Computed values

DFT (PBE) predicts that a (100)-oriented surface of monoclinic Ti₄CN in C2/m, #12 (4.5 Å thick film) has a mean distance to the nearest neighbour of 2.114 Å, a distance between the film's outermost nuclei of 2.651 Å and a shortest distance between two atoms of 2.100 Å.
DFT (PBE) gives monoclinic SnHfCd₄O₈ in P2/m, #10 a volume of 13.4 Å³ per atom.
DFT (PBEsol) gives a (10-10)-oriented surface of trigonal Pb₃STe₂ in P-3m1, #164 (7.8 Å thick film) (remark: doubtful: it includes the strain energy of another functional's geometry) a surface energy of 0.42 J/m².
SevenNet-0 (machine-learned potential) predicts that the neutral Mo vacancy (VMo) in hexagonal MoNbN₂ in P-6m2, #187 (36 atoms per supercell, pure elements as reference) has a defect formation energy of -0.33 eV.
Measurements on bulk LiAl (NaTl type, Fd-3m) find a band gap of 0 eV (metallic, no gap). DFT (PBEsol) gives a (110)-oriented surface of B32 lithium aluminide (4.5 Å thick film) a theoretical band gap of 0.00 eV.
DFT (PBE) predicts that As substituting for Si (next to 6 Mn and 3 Ta) in TaMnSi in P31m (1 in 9) has a density of states within about 0.4 eV of the Fermi level of 0.667 states/eV per atom, a spin polarisation near the Fermi level of 10.89 %, a net spin moment of the cell of 7.074 μB and a largest spin moment on one atom of 0.930 μB.
DFT (PBE) predicts that tetragonal PbSiGe₂ in P-4m2, #115 has a density of states within about 0.4 eV of the Fermi level of 0.099 states/eV per atom.
r2SCAN meta-GGA gives neutral H in an interstitial position (Hᵢ) in platinum (27 atoms/cell) a density of states within about 0.4 eV of the Fermi level of 1.414 states/eV per atom.
PBE+D3 predicts that a free-standing 2D crystal of monoclinic Bi₂Sb₂Se₃Te₃ in Cm, #8 (2-layer-thick film) (remark: doubtful) has an ionization potential of 5.48 eV.
DFT (PBE) gives a (001)-oriented surface of orthorhombic Cu₂Pt in Immm, #71 (11.9 Å thick film) a mean distance to the nearest neighbour of 2.591 Å, a distance between the film's outermost nuclei of 10.40 Å and a shortest distance between two atoms of 2.574 Å.
rVV10 predicts that the neutral Te vacancy (VTe) (site 1 of 3) in monoclinic Bi₄Se₃Te₃ in Cm, #8 (30 atoms per supercell, pure elements as reference) has a defect formation energy of 1.56 eV.
AM05 predicts that cubic Y₄P₃S in Pm-3m, #221 has a density of states within about 0.4 eV of the Fermi level of 0.203 states/eV per atom.
PET-OMAD-S (machine-learned potential) gives a (010)-oriented surface of orthorhombic AlIn₂AsSb₂ in Imm2, #44 (19.8 Å thick film) a surface energy of 0.42 J/m².
MACE-MPA-0 (machine-learned potential) gives trigonal Zn₂CdMg₃O₆ in P3m1, #156 a shear modulus (Hill average) of 70.82 GPa, a Young's modulus (Hill average) of 184.2 GPa, a highest zone-centre vibration of the computed cell of 546.3 cm⁻¹, a Poisson's ratio (Hill average) of 0.300, a longitudinal speed of sound in a polycrystal of 6.745 km/s and a transverse speed of sound in a polycrystal of 3.603 km/s.
DFT (PBE) gives rhombohedral InAlSbBi in R3m, #160 a lowest optical phonon at the zone centre (negative if imaginary) of 33.07 cm⁻¹.
In experiments on Mn2LaGe2 (I4/mmm), the ordered moment is 3.13 μB (ThCr2Si2-type tetragonal, for Mn, 28 K, powder neutron diffraction). DFT (PBE) predicts that tetragonal Mn₂LaGe₂ in I4/mmm, #139 has a density of states within about 0.4 eV of the Fermi level of 0.691 states/eV per atom, a spin polarisation near the Fermi level of -24.49 % and a largest spin moment on one atom of 2.115 μB.
PET-OMAD-S (machine-learned potential) predicts that monoclinic AlInS₃ in Cc, #9 has a volume of 23.8 Å³ per atom.
In the lab, GaPO4 (P3121) shows a band gap of 7.1 eV. HSE06@PBE predicts that α-cristobalite gallium phosphate has a theoretical band gap of 6.51 eV.
DFT (PBE) gives a Cu substitutional on Si (Cu_Si) (next to 5 Si, 3 Ti and 2 V) in monoclinic V₂Ti₂GeSi₇ in C2, #5 (x_Cu = 14.3%) a lattice constant a of 8.544 Å, a lattice constant b of 8.156 Å, a lattice constant c of 4.761 Å, a mean distance from the doped site to its 10 nearest neighbours of 2.634 Å and a change in volume per atom of 0.936 %.
As measured, bulk TiO2 (brookite, Pbca) has a band gap of 3.2 eV. DFT (PBE) gives a (010)-oriented surface of brookite titanium dioxide in Pbca, #61 (4.6 Å thick film) a theoretical smallest direct gap of 3.348 eV.
PET-OMAD-S (machine-learned potential) predicts that cubic PbSn₃Se₄ in Pm-3m, #221 has an energy of formation of -0.46 eV per atom.
r2SCAN meta-GGA gives cubic InAl₃Ni₄ in Im-3m, #229 a density of states within about 0.4 eV of the Fermi level of 0.450 states/eV per atom.
r2SCAN meta-GGA gives tetragonal AlNaGe in P4/nmm, #129 a theoretical band gap of 0.00 eV.
PBEsol+D3(BJ) gives neutral Li in an interstitial position (Liᵢ) in rhombohedral antimony triselenide (35 atoms/cell) a theoretical gap between filled and empty levels of 0.000 eV.